compound; space group; case; method; remark; result; measured
K2GaCoO4; Pm; -; r2SCAN+rVV10; -; calculated band gap 1.6 eV; -
In7P4Sb3; R3m; -; BEEF-vdW; -; volume 31 Å³ per atom; -
In2GaP2As; I-4m2; +3% isotropic strain within the (001) plane; GGA-PBEsol; without LO-TO splitting; highest zone-center phonon frequency 310 cm⁻¹; -
NaLiZrSe3; C2/m; +1.6% isotropic strain within the (001) plane; PET-MAD-S 1.6 (machine-learned potential); -; lowest optical phonon at the zone centre (negative if imaginary) 51.23 cm⁻¹; -
NbAu2; I4/mmm; -; HSE; -; volume 17 Å³ per atom; NbAu2 (P6/mmm): volume 16.89 Å³/atom (diffraction)
Sr2InO4; I4/mmm; -; r²SCAN; without LO-TO splitting; highest zone-center phonon frequency 700 cm⁻¹; -
beta-Al2TiO5; Cmcm; -1% uniaxial strain parallel to [001]; HSE; -; calculated smallest direct gap 4.985 eV; -
ZnO; P63mc; -; GW (G₀W₀@r2SCAN); -; calculated band gap 2.2 eV; ZnO (wurtzite, P63mc): band gap 3.2 eV